Simulation summary

HSE06 hybrid DFT predicts that Zr3SiN [Cmcm] has an atomic volume of 16 Å³/atom.
HSE06 hybrid DFT gives tetragonal Pd2Au2Al [I4/mmm] (remark: doubtful: it includes the strain energy of another functional's geometry) a ΔE_f of -0.6 eV per atom.
r2SCAN+D3(BJ) predicts that triclinic C10H10Br2N2 [P-1] (P = 4 GPa) (remark: doubtful: the cell isn't fully relaxed) has a calculated lowest direct bandgap of 1.150 eV.
DFT-LDA predicts that cubic NbCoCu4 [F-43m] (under biaxial strain of +3% in the (001) plane) (remark: doubtful: the average over energy may be far from the value at the Fermi level itself, and can even change the other way) has a mean density of states in a window of roughly ±0.2 eV centred on E_F of 0.411 states/eV per atom.
Experiment gives SrSiO3 (C2/c) a volume of 14.87 Å³/atom (293 K, diffraction). DFT-LDA gives cubic SrSiO3 (strontium metasilicate) [Pm-3m] an atomic volume of 10 Å³/atom.
HSE06 hybrid DFT predicts that hexagonal Na2SeS [P63mc] has a calculated bandgap of 1.9 eV.
r2SCAN meta-GGA predicts that Zr2V2B3 [C2/m] (+2% biaxial strain in the (010) plane) has a distance from vanadium to the furthest atom in its first coordination sphere of 2.142 Å and an out-of-plane strain ε_⊥ for the (010) orientation of -1.224 %.
DFT-LDA gives orthorhombic Co3Al2B2 [Cmmm] a mean density of states in a window of roughly ±0.2 eV centred on E_F of 0.647 states/eV per atom.
GFN1-xTB (tight binding) gives rhombohedral Si7C5Ge2 [R3m] a mean density of states in a window of roughly ±0.4 eV centred on E_F of 0.291 states/eV per atom.
vdW-DF predicts that orthorhombic Ru5Ir [Cmmm] has a calculated bandgap of 0.0 eV.
r2SCAN meta-GGA predicts that tetragonal MgHgPb2P4 [I-4] has a G_Hill of 25.60 GPa, a polycrystalline Young's modulus (Hill) of 66.61 GPa, a C11 of 76.30 GPa, a C12 of 46.04 GPa, a C13 of 44.79 GPa and a C33 of 77.63 GPa.
r2SCAN meta-GGA gives Ti2Sb2TeSe [Imm2] (at 1 GPa) a unit-cell parameter a of 3.685 Å, a lattice constant b of 5.637 Å, a lattice parameter c of 12.75 Å, a density ρ of 6.846 g/cc, a mean NN distance of 2.728 Å and a shortest Te–neighbor distance in the first coordination shell of 2.762 Å.
r2SCAN meta-GGA predicts that orthorhombic Pb2SnSSe2 [Imm2] has a ΔE_f of -0.6 eV per atom.
HSE06 hybrid DFT predicts that orthorhombic CsPo [Pbam] (under biaxial strain of +1% in the (001) plane) has a unit-cell parameter a of 6.395 Å, a lattice constant b of 11.99 Å, a lattice parameter c of 5.192 Å, a density ρ of 5.702 g/cc, a mean NN distance of 3.453 Å and a shortest Po–neighbor distance in the first coordination shell of 2.977 Å.
revTPSS gives BaIrIn2 [Cmcm] (at 3 GPa) a mean density of states in a window of roughly ±0.2 eV centred on E_F of 0.460 states/eV per atom.
r2SCAN+rVV10 gives tetragonal Y2InGa2N5 [I4mm] (keeping the Sc2InGa2N5 lattice) a calculated lowest direct bandgap of 0.756 eV.
PBEsol+SOC predicts that hexagonal PuCl3 (plutonium trichloride) [P63/m] (remark: doubtful) has a mean density of states in a window of roughly ±0.2 eV centred on E_F of 1.956 states/eV per atom.
optPBE-vdW predicts that tetragonal Ta5Ir4Pd [P4/mmm] has a mean density of states in a window of roughly ±0.2 eV centred on E_F of 0.761 states/eV per atom.
GGA-PBEsol predicts that cubic Ag2MnI6 [Fm-3m] has a mean density of states in a window of roughly ±0.2 eV centred on E_F of 0.400 states/eV per atom, a spin polarization ratio near the Fermi energy of 8.39 % and a largest on-site spin moment of 3.105 μ_B.
BEEF-vdW gives rhombohedral Co3Ni2AgIn2 [R3m] (remark: doubtful: it includes the strain energy of another functional's geometry) a ΔE_f of 0.3 eV per atom.
EAM (force field) gives rhombohedral Co3Ni2Cu2 [R3m] (remark: without LO-TO splitting) a highest-frequency Γ mode without LO–TO splitting of 309 cm^-1.
OFR2 gives cubic ZrCo7 [Fm-3m] a mean density of states in a window of roughly ±0.2 eV centred on E_F of 1.037 states/eV per atom, a spin polarization ratio near the Fermi energy of -63.10 % and a largest on-site spin moment of 1.889 μ_B.
HSE06 hybrid DFT predicts that trigonal TaNb2MoCo8 [P3m1] (P = 10 GPa) has a calculated bandgap of 0.0 eV.
r2SCAN meta-GGA gives orthorhombic V2CoGa [Ama2] a mean density of states in a window of roughly ±0.2 eV centred on E_F of 0.881 states/eV per atom.